PbSn4SeTe4 (I4mm, tetragonal)
functional: r²SCAN
average volume per atom: 32 Å³ per atom

1T-tantalum diselenide (P-3m1, trigonal), [11-20] axis strained uniaxially by +0.8%
functional: BEEF-vdW
average DOS within approximately ±0.2 eV of the Fermi level: 0.570 states/eV per atom
mean Fermi velocity ⟨v_F⟩: 4.704 10⁵ m/s
strain energy per atom: 0.551 meV/atom
uniaxial stress (+ tensile, − compressive): 0.892 GPa

W5Ru3 (Pm)
functional: r²SCAN
E_form: 0.2 eV per atom

NaH3N3C3O3Cl (R3m, rhombohedral), biaxial ε_∥ = -0.75%, (0001) plane
functional: LDA
average volume per atom: 12 Å³ per atom

ordered PbSe0.25Te0.75 (Pmmm, orthorhombic)
functional: GGA-PBEsol
average volume per atom: 32 Å³ per atom

Ca4Ru (Pm-3m)
functional: HISS
average volume per atom: 35 Å³ per atom

beta-lithium antimonide, sheared by +2.4% between the [110] and [001] axes
functional: r²SCAN
lowest optical phonon frequency at Γ (imaginary shown as negative): 151.7 cm-1

MgY2HfO6 (R3, rhombohedral)
functional: vdW-DF2
E_form: -3.8 eV per atom

SrBe2P2 (I4/mmm, tetragonal)
functional: GGA-PBEsol
B_0: 75 GPa

Ca3Zn3BiP2H3 (R3)
functional: GGA-PBEsol
hole effective mass (harmonic mean over directions): 0.333 m0
G_Hill: 36.55 GPa
polycrystalline Young's modulus (Hill): 90.04 GPa
elastic stiffness coefficient c11: 134.4 GPa
elastic stiffness coefficient c12: 47.22 GPa

PbCdSn2Se4 (C2/m), +1.5% biaxial strain in the (010) plane
functional: PET-OMat-S (machine-learned potential)
remark: without LO-TO splitting
highest optical phonon frequency at Γ: 141 cm-1

LaAuSi2 (R-3m), on the lattice of LaRhSi2
functional: LDA
theoretical band gap: 0.0 eV

magnesium orthosilicate (I-42d, tetragonal), at a pressure of 6 GPa
functional: r2SCAN+D3(BJ)-ATM
remark: without LO-TO splitting
highest optical phonon frequency at Γ: 987 cm-1
experiment: Mg2SiO4 (Fd-3m) at ambient pressure: highest zone-centre phonon 834 cm⁻¹ (Raman)

CaAuB (P-6m2)
functional: LDA (VWN)
average DOS within approximately ±0.2 eV of the Fermi level: 0.634 states/eV per atom

Ca4OS3 (Pmn21, orthorhombic), sheared by +1.2% between the [100] and [010] axes
functional: GGA-PBEsol
lowest optical phonon frequency at Γ (imaginary shown as negative): 41.72 cm-1

Cd3SSe2 (P3m1, trigonal)
functional: r²SCAN
theoretical band gap: 1.1 eV

Ba3Fe2PbO9 (P-3m1)
functional: HSE12s
remark: not the ground state
total magnetic moment per atom: 0.5 Bohr magnetons per atom

Pt5Au (P4/mmm, tetragonal), at a pressure of 10 GPa
functional: r²SCAN
lowest optical phonon frequency at Γ (imaginary shown as negative): 50.49 cm-1

argutite (germanium dioxide), biaxial ε_∥ = -2.25%, (110) plane
functional: rigid-ion Morse (force field)
strain energy per atom: 20.20 meV/atom
mean in-plane normal stress in the tension-positive convention: -15.95 GPa

MoWO3 (R3c, rhombohedral)
functional: GGA-PBEsol
average volume per atom: 10 Å³ per atom

cesium hexafluoroosmate(V) (R-3m, rhombohedral)
functional: HSE
remark: doubtful: two programs disagree under PBEsol
average distance from the Cs site to its 12 nearest neighbors: 3.291 Å

Mg2Zn3S4Se (I-4m2, tetragonal)
functional: HSE
theoretical band gap: 3.5 eV

BeCd2Zn2Te5 (R3m), on the lattice of BeHg2Zn2Te5
functional: r²SCAN
lowest optical phonon frequency at Γ (imaginary shown as negative): 23.42 cm-1

hexagonal close-packed aluminum, uniaxially strained by +1.6% along [0001], zero transverse strain
functional: HSE
theoretical band gap: 0.0 eV
experiment: unstrained Al (Fm-3m): band gap 0 eV (a metal, no gap)